Crystal  Space group  Case  expt.  Functional  Remark  Result
wurtzite CdS  P63mc  (11-20) surface, 4.2 Å film  CdS (P63mc): ionisation energy = 7.26 eV (photoemission)  LDA  -  valence band maximum below the vacuum level 6.36 eV
BiSb₅Se₃Te₆  Cm, no. 8  nanosheet, 2 layers  -  r²SCAN+rVV10  doubtful  electron affinity 4.42 eV
Y₂Sc₅InN₈ (yttrium scandium indium nitride)  Cmmm, no. 65  Zr(Y) (site 2 of 2), 25% Zr  -  mBJ  -  computed largest Eg near the Fermi energy 1.397 eV; computed occupied-unoccupied gap 0.000 eV
KNiS₂ (potassium nickel sulfide)  C2/c, no. 15  -  -  AM05  -  mean atomic volume 22.2 Å^3/atom
SrCu₂Sb₂ (strontium copper antimonide)  P4/nmm, no. 129  (100) surface plane, 6.9 Å film  -  vdW-DF  -  D(E) averaged from about 0.2 eV below to about 0.2 eV above EF 0.507 states/eV per atom
rutile HfO₂  -  -  HfO2 (monoclinic, P21/c): formation enthalpy = -1144.7 kJ/mol, or -3.9547 eV/atom (298 K)  r2SCAN  -  formation enthalpy -3.89 eV atom⁻¹
Se  Pbam, no. 55  -  -  PBE  -  a-axis lattice constant 4.506 Å; length of lattice vector b 8.558 Å; c 2.738 Å
Sn(0001)  P6₃/mmc, no. 194  3.8 Å film, hydrogen-capped  -  PBE  -  slab thickness between the outermost non-H nuclei 0.828 Å; shortest distance between non-H atoms 2.840 Å
PtNiGeSi  Pmc21  -  -  MACE-MPA-0 (machine-learned potential)  -  formation enthalpy -0.48 eV atom⁻¹
MgGeO3  C2/m  (100) surface, 12.4 Å film  -  PBEsol  -  electron affinity 4.88 eV
Ca₂Pd₃Ge (calcium palladium germanide)  R3̄m, no. 166  -  -  PBEsol  -  D(E) averaged from about 0.4 eV below to about 0.4 eV above EF 0.365 states/eV per atom
α-PbO2-type ZnF₂  -  Cu(Zn), 25% Cu  -  rev-vdW-DF2+U  -  net magnetic moment of the simulation cell (spin only) 1 μB; highest spin moment of any atom 0.862 μB
TiSiO₄(001)  P2₁, no. 4  4.8 Å film  -  rSCAN  doubtful: it includes the strain energy of another functional's geometry  surface formation energy 1.34 J/m2
ZrSi2-type HfGe₂  -  Bᵢ[0], 30-atom cell, Hf-rich  -  PET-OMat-S (machine-learned potential)  -  formation enthalpy 2.36 eV
ZrO₂ (zirconium oxide)  Pca2₁, no. 29  (100) surface plane, 7.9 Å film  ZrO2 (phase not stated): electron affinity = 2.4 eV  PBEsol  -  electron affinity 3.75 eV
Ag3Al4  C2/m  -  -  PBEsol  -  shortest interatomic contact 2.706 Å
W₃MoSe₆Te₂  P3m1, no. 156  Sb(W) (site 1 of 3), 1 in 9  -  rev-vdW-DF2  -  computed occupied-unoccupied gap 0.000 eV
NiAsP  Pca2₁, no. 29  -  -  r2SCAN  -  D(E) averaged from about 0.4 eV below to about 0.4 eV above EF 0.177 states/eV per atom
CdZnO2  Pmc21  -  -  LDA  -  formation enthalpy -1.47 eV atom⁻¹
zinc-blende GaP  F4̄3m, no. 216  -  band gap = 2.26 eV (cubic, 300 K)  PBE0@PBE  -  computed Eg 2.98 eV
CoPtGeSi  Pmc2₁, no. 26  -  -  r²SCAN+rVV10  -  D(E) averaged from about 0.2 eV below to about 0.2 eV above EF 0.201 states/eV per atom
Cd₄SSeTe₂  R3m, no. 160  Ga(Cd) (next to 3 Se and 1 Te), 1 in 16  -  PET-OMAD-S (machine-learned potential)  -  ΔE_sub 0.56 eV
GeZrO4  Cmmm  (010) surface, 13.4 Å film  -  PBEsol  -  electron affinity 6.16 eV
MgZnO₂ (magnesium zinc oxide)  Cm, no. 8  V(O)[0] (site 2 of 8), 32-atom cell  Mg0.5Zn0.5O (alloy): band gap = 4.5 eV (film, metastable solid solution)  r2SCAN  -  computed largest Eg near the Fermi energy 1.657 eV; computed occupied-unoccupied gap 1.657 eV
Sn₂SiGeC₄  P4̄m2, no. 115  -  -  HSE06  -  computed largest Eg near the Fermi energy 1.984 eV; computed occupied-unoccupied gap 1.984 eV
WMoSe₄ (tungsten molybdenum selenide)  P6̄m2, no. 187  Bi(Mo), under +2.4% of biaxial strain in the (0001) plane, 1 in 4  -  PET-OMat-S+D3(BJ) (machine-learned potential)  -  ΔE_sub 4.36 eV
InGaAlN3  P3m1  -  -  PBE  doubtful  average ε∞ 7.087; isotropically averaged refractive index n(λ → ∞) 2.662
MgCdI4  C2/m  -  -  PET-OMat-S+D3(BJ) (machine-learned potential)  -  arithmetic mean of the Voigt and Reuss shear moduli 9.44 GPa; VRH Young's modulus 24.30 GPa; Hill-averaged Poisson ratio 0.287
intermetallic Ta₂Co  I4/mcm, no. 140  -  volume = 15.49 Å³/atom (diffraction)  PBE  -  mean atomic volume 15.6 Å^3/atom
ZnPS₃  C2/m, no. 12  Cl(S) (site 1 of 2), 1 in 18  -  LDA  doubtful: the moment doesn't fit the electron count, so bands are partly filled on this k-mesh  net magnetic moment of the simulation cell (spin only) 0.778 μB; highest spin moment of any atom 0.269 μB
PbGeSSe(010)  Pmn2₁, no. 31  11.5 Å film  -  PBE  -  electron affinity 2.86 eV
Pt₂Pd₂Se₄TeS₃  -  nanosheet  -  PBEsol  doubtful: it includes the strain energy of another functional's geometry  formation enthalpy -0.23 eV atom⁻¹